First-principles data

Cr$_{2}$Rh in Fd$\bar{3}$m | HSE06 | V/N 12 Å3/atom
Si2GeSn in Cm | r²SCAN | V/N 25 Å3/atom
CdZn2HgSeTe3 in Cm, +2% biaxial strain in the (001) plane | HSE06 | V/N 31 Å3/atom
hcp Cu in P63/mmc | EAM (force field) | V/N 12 Å3/atom; vs experiment: Cu (Fm-3m): volume = 11.81 Å³/atom (diffraction)
Cd$_{3}$MgSeTe$_{3}$ in Pm | GGA-PBEsol | V/N 32 Å3/atom
InMgRh$_{2}$ in Fm$\bar{3}$m | HSE06 | V/N 15 Å3/atom
BeS$_{4}$Zn$_{3}$ in P$\bar{4}$3m | LDA | V/N 17 Å3/atom
Zr2Ti3VO2 in Imm2 | r²SCAN | V/N 14 Å3/atom
CuKLi$_{4}$O$_{2}$Se in P4/mmm | GGA-PBEsol | V/N 16 Å3/atom
WGe$_{2}$ (tungsten digermanide) in I4/mmm, uniaxial strain ∥ [100]: -0.75% | optB88-vdW | V/N 15 Å3/atom
AlNbRu$_{2}$ in Fm$\bar{3}$m, uniaxial strain ∥ [001]: -1.6% | r²SCAN | V/N 14 Å3/atom; vs experiment: unstrained AlNbRu2 (Fm-3m): volume = 14.43 Å³/atom (diffraction)
antiperovskite La3InO in Pm-3m, at 0.5 GPa | HSE06 | V/N 26 Å3/atom
Pb3CdSnS5 in R3m, -0.5% uniaxial strain along [0001] | PET-OMat-S (machine-learned potential) | V/N 25 Å3/atom
AsIRa$_{2}$ in R$\bar{3}$m | SOGGA | V/N 43 Å3/atom
MgPb$_{3}$Te$_{5}$Zn in R3m | PET-OMat-S (machine-learned potential) | V/N 31 Å3/atom
AgAlTe$_{4}$Zn$_{2}$ in I$\bar{4}$2m, under 1.5 GPa pressure | HSE06 | V/N 29 Å3/atom